Computed values

We ran HSEsol on Eu2ZnGe2OS6 (P-421m, no. 113) and found that its lattice parameter along the a axis is 9.326 Å and its c-axis length is 6.097 Å. Experiment gives Eu2ZnGe2OS6 (P-421m) a = 9.397, c = 6.159 Å (powder XRD).

When GdRh2 (Fd-3m) is calculated with rev-vdW-DF2, the lattice parameter along the a axis is 7.520 Å. In experiments on it, a = 7.514 Å (MgCu2 type, Gd-rich sample).

We ran LDA on Ba2YTaO6 (Fm-3m) and found that its lattice parameter along the a axis is 8.341 Å. Measurements on Ba2YTaO6 (Fm-3m) find a = 8.435 Å (diffraction).

We ran rev-vdW-DF2 on KInSe2 (C2/c, no. 15) and found that its lattice parameter along the a axis is 11.505 Å, its cell parameter along the b axis is 11.498 Å, its c-axis length is 15.698 Å and its lattice angle β is 100.54 degrees.

We ran vdW-DF-cx on fluorite thorium dioxide and found that its lattice parameter along the a axis is 5.577 Å. When it is measured, a = 5.595 Å (thorianite, fluorite type).

When LaCoGe3 (I4mm, no. 107) is calculated with r²SCANh, the lattice parameter along the a axis is 4.330 Å and the c-axis length is 9.795 Å. In the lab, LaCoGe3 (I4mm) shows a = 4.351, c = 9.872 Å (tetragonal BaNiSn3 type, 300 K, powder X-ray diffraction).

We ran r²SCAN0 on Ca3Cr2Si3O12 (Ia-3d, no. 230) and found that its lattice parameter along the a axis is 11.945 Å. Measurements on it find a = 11.999 Å (garnet, 299 K, X-ray diffraction).

When LiCaAlF6 (P-31c) is calculated with vdW-DF-cx, the lattice parameter along the a axis is 5.039 Å and the c-axis length is 9.652 Å. In experiments on it, a = 5.008, c = 9.642 Å (diffraction).

When copper sulfate (CuSO4) (Pnma, no. 62) is calculated with HSEsol, the lattice parameter along the a axis is 8.320 Å, the cell parameter along the b axis is 6.634 Å and the c-axis length is 4.845 Å. Experimentally, it has a = 8.39, b = 6.69, c = 4.83 Å (diffraction, on the paper's own axes).

When zirconium tetrachloride (ZrCl4) (P2/c, no. 13) is calculated with GGA-PBEsol, the lattice parameter along the a axis is 6.603 Å, the cell parameter along the b axis is 7.776 Å, the c-axis length is 6.211 Å and the lattice angle β is 106.73 degrees. As measured, it has a = 6.361, b = 7.407, c = 6.256 Å (X-ray diffraction, on the paper's own axes).

We ran MS2 on helvine (Be3Mn4Si3O12S) and found that its lattice parameter along the a axis is 8.253 Å. Measurements on it find a = 8.291 Å (helvite).

We ran optB88-vdW on Zr2Ag (I4/mmm, no. 139) and found that its lattice parameter along the a axis is 3.248 Å and its c-axis length is 12.086 Å. Experimentally, it has a = 3.246, c = 12.004 Å (diffraction).

We ran PBE0 on strontium hexaboride (SrB6) (Pm-3m, no. 221) and found that its lattice parameter along the a axis is 4.182 Å. Experimentally, it has a = 4.19 Å (cubic hexaboride).

We ran revTPSS on rhenium(VII) oxide (Re2O7) (P212121, no. 19) (remark: it relaxed far from the starting structure) and found that its lattice parameter along the a axis is 5.556 Å, its cell parameter along the b axis is 13.077 Å and its c-axis length is 17.575 Å. As measured, it has a = 5.448, b = 12.508, c = 15.196 Å (diffraction, on the paper's own axes).

When monoclinic zinc tungstate is calculated with GGA-PBEsol, the lattice parameter along the a axis is 4.667 Å, the cell parameter along the b axis is 5.716 Å, the c-axis length is 4.911 Å and the lattice angle β is 90.60 degrees. In the lab, it shows a = 4.699, b = 5.729, c = 4.937 Å (single crystal, 293 K, single-crystal X-ray diffraction, on the paper's own axes).

When Ba2BiInSe5 (Cmc21, no. 36) is calculated with BLYP, the lattice parameter along the a axis is 4.445 Å, the cell parameter along the b axis is 19.976 Å and the c-axis length is 13.746 Å. When it is measured, a = 4.328, b = 19.117, c = 13.181 Å (293 K, diffraction, on the paper's own axes).

We ran r²SCAN0 on KB3O5 (P21/c) and found that its lattice parameter along the a axis is 9.271 Å, its cell parameter along the b axis is 6.620 Å, its c-axis length is 21.014 Å and its lattice angle β is 94.37 degrees.

When β-potassium borohydride is calculated with BEEF-vdW, the lattice parameter along the a axis is 4.808 Å and the c-axis length is 6.716 Å. In experiments on it, a = 4.684, c = 6.571 Å (diffraction).

When zircon-type terbium vanadate is calculated with B3LYP, the lattice parameter along the a axis is 7.216 Å and the c-axis length is 6.339 Å. As measured, it has a = 7.177, c = 6.329 Å.

When TlBiS2 (R-3m) is calculated with r²SCAN, the lattice parameter along the a axis is 4.122 Å and the c-axis length is 22.270 Å. In experiments on it, a = 4.15 Å (rhombohedral).

When 2H-tin disulfide (P-3m1, no. 164) is calculated with r²SCAN+D4, the lattice parameter along the a axis is 3.663 Å and the c-axis length is 6.008 Å. As measured, it has a = 3.64 Å (hP3).

When potassium trihydrogen selenite (KH3Se2O6) (Pbcn, no. 60) is calculated with GGA-PBEsol, the lattice parameter along the a axis is 15.985 Å, the cell parameter along the b axis is 6.263 Å and the c-axis length is 6.331 Å.

When Cs2ZnGe3Se8 (P212121) is calculated with r²SCAN+rVV10, the lattice parameter along the a axis is 7.578 Å, the cell parameter along the b axis is 12.493 Å and the c-axis length is 17.674 Å. As measured, it has a = 7.576, b = 12.619, c = 17.654 Å (293 K, diffraction, on the paper's own axes).

When marcasite ruthenium diphosphide is calculated with BEEF-vdW, the lattice parameter along the a axis is 5.147 Å, the cell parameter along the b axis is 5.936 Å and the c-axis length is 2.905 Å. In experiments on RuP2 (Pnnm), a = 5.117, b = 5.891, c = 2.871 Å (diffraction, on the paper's own axes).

We ran PBE+D3 on long-period superstructure ε-Cu3Sn and found that its lattice parameter along the a axis is 5.447 Å, its cell parameter along the b axis is 47.596 Å and its c-axis length is 4.268 Å. When it is measured, a = 5.521, b = 47.781, c = 4.334 Å (293 K, diffraction, on the paper's own axes).

When A15 V3Si (Pm-3n) is calculated with r²SCANh, the lattice parameter along the a axis is 4.661 Å. Measurements on it find a = 4.726 Å (Cr3Si type).

When trimanganese silicide (Mn3Si) (Fm-3m, no. 225) is calculated with revTPSS, the lattice parameter along the a axis is 5.590 Å. In the lab, it shows a = 5.722 Å (DO3).

We ran vdW-DF3-opt2 on Pd2Al (Pnma, no. 62) and found that its lattice parameter along the a axis is 5.440 Å, its cell parameter along the b axis is 4.070 Å and its c-axis length is 7.815 Å.

When pyrite-type NiS2 (Pa-3) is calculated with PBE+D3 (remark: D3 may have made this false), the lattice parameter along the a axis is 5.559 Å. In the lab, it shows a = 5.687 Å.

We ran optB86b-vdW on chalcopyrite zinc germanium arsenide (I-42d, no. 122) and found that its lattice parameter along the a axis is 5.700 Å and its c-axis length is 11.265 Å. When it is measured, a = 5.671, c = 11.153 Å (chalcopyrite, 298 K).

When zinc-blende GaP (F-43m) is calculated with revPBE+D3, the lattice parameter along the a axis is 5.420 Å. When it is measured, a = 5.451 Å (zincblende, 300 K).

We ran GGA-PBEsol on gallium fluoride (GaF3) (R-3c, no. 167) and found that its lattice parameter along the a axis is 4.996 Å and its c-axis length is 13.131 Å. Experiment gives it a = 5.012, c = 12.99 Å (293 K, diffraction).